DFT results

HSE06 gives LuMoO4Br (P-1) (-1.6% uniaxial strain along [001]) a calculated band-gap energy of 3.0 eV.

rev-vdW-DF2 predicts that ZrV2S2Se4 (C2) has a calculated band-gap energy of 0.0 eV.

As measured, Ni3Al (Pm-3m) has a band gap of 0 eV (Cu3Au type, a metal, no gap). PBEsol gives gamma′-trinickel aluminide (Pm-3m) a calculated band-gap energy of 0.0 eV.

HSE06 gives ZnSbS (Pmn2_1) a calculated band-gap energy of 0.0 eV.

LDA gives Al3Mo2 (C2/m) a calculated band-gap energy of 0.0 eV.

HISS predicts that Ga4InCd (I-4m2) has a calculated band-gap energy of 0.0 eV.

CAM-B3LYP+SOC gives Ga2NP (P-4m2) a calculated band-gap energy of 4.1 eV.

LDA (VWN) gives ordered Ta1.5Nb0.5W3Ni (Immm) a calculated band-gap energy of 0.0 eV.

HISS+SOC gives SiSbSe3 (R-3) a calculated band-gap energy of 0.9 eV.

B3LYP gives CdCaAsCl (R-3m) (with the lattice vectors of CaZnAsCl) a calculated band-gap energy of 2.5 eV.

LC-ωPBE predicts that Cd5MgSe2Te4 (P3m1) has a calculated band-gap energy of 5.7 eV.

In experiments on PtCoO2 (R-3m), the band gap is 0 eV (delafossite 3R, metallic, no gap). OFR2 gives PtCoO2 (R-3m) a calculated band-gap energy of 0.0 eV.

r²SCAN+rVV10 predicts that Ca4N2Se (Cmcm) has a calculated band-gap energy of 1.2 eV.

HSE06 predicts that vanadium(II) sulfide (P-6m2) (with the lattice vectors of TiS) has a calculated band-gap energy of 0.0 eV.

HSE06 predicts that CdCu2SiSeTe3 (Cm) has a calculated band-gap energy of 1.3 eV.

PBEsol gives GaCaH5 (P2_1) (+3% biaxial strain parallel to (001), zero out-of-plane strain) a calculated band-gap energy of 2.1 eV.

In experiments on CuAlTe2 (I-42d), the band gap is 2.06 eV (approximate). HSE06 predicts that CuAlTe2 (I-42d) has a calculated band-gap energy of 2.2 eV.

r2SCAN predicts that AlIr2HfCa (I-4m2) has a calculated band-gap energy of 0.0 eV.

LDA predicts that BiNa2LiCl6 (R3) has a calculated band-gap energy of 3.9 eV.

HLE16 predicts that CsKBi2O4 (C2) has a calculated band-gap energy of 3.3 eV.

HSE12 gives PtHfSe2Te2 (C2/m) a calculated band-gap energy of 0.0 eV.

HSE06 predicts that beta-Al2TiO5 (Cmcm) (+1.2% uniaxial strain along [010]) has a calculated band-gap energy of 4.8 eV.

PBEsol predicts that ZnPtSr2 (Amm2) has a calculated band-gap energy of 0.0 eV.

HSE06 gives Sn2Ti6O (Fm-3m) a calculated band-gap energy of 0.0 eV.